Computed values

compound  space group  system  measured  functional  remark  result
bismuth trisulfide (Bi2S3)  -  2D sheet, uniaxial Δa/a0 = +6%, with a the shortest lattice vector  -  DFT (LDA)  -  ionization energy 6.4 eV
gold monofluoride (AuF)  I4/mmm  -  -  r2SCAN+D3(BJ)  doubtful  mean density of states in a window of roughly ±0.2 eV centred on EF 0.987 states/eV per atom
Na2ZrWCl6  P-3m1  -  -  DFT-PBE  -  volumetric mass density 3.406 g/cm³; average distance from each atom to its closest neighbor 2.618 angstrom; lattice parameter a 7.555 angstrom; cell parameter along the c axis 5.264 angstrom; Na-site bond length averaged over the 12 nearest neighbours 3.617 angstrom
GeBi2Sb2Te7  P3m1  -2.4% biaxial strain in the (0001) plane  -  rev-vdW-DF2  -  lattice parameter a 4.243 angstrom; cell parameter along the c axis 24.45 angstrom; volumetric mass density 7.088 g/cm³; average distance from each atom to its closest neighbor 3.030 angstrom; smallest first-neighbour distance of tellurium 2.982 angstrom; longest Te–neighbour distance in the first coordination sphere 3.257 angstrom
germanium monotelluride (GeTe)  F-43m  -  GeTe (R3m): formation enthalpy = -49.5 kJ/mol (powder, 298 K)  DFT (LDA)  doubtful: it includes the strain energy of another functional's geometry  formation energy from the elements 0.3 eV atom⁻¹
rock-salt ZrN  Fm-3m  -  volume = 11.99 Å³/atom (diffraction)  DFT-PBEsol  -  atomic volume 12 Å³ per atom
TlGaAl2Sb4  P-4m2  -  -  DFT-PBE  -  GH 23.55 GPa; VRH Young's modulus 59.54 GPa; elastic tensor component C11 77.32 GPa; elastic tensor component C12 19.13 GPa; elastic tensor component C13 30.57 GPa; elastic tensor component C33 63.38 GPa
BN  P-6m2  +3% uniaxial strain along [11-20], other dimensions held  -  GFN1-xTB (tight binding)  -  energy difference ΔE with respect to the unstrained lattice 20.52 meV/atom; uniaxial stress (tension positive) 22.97 GPa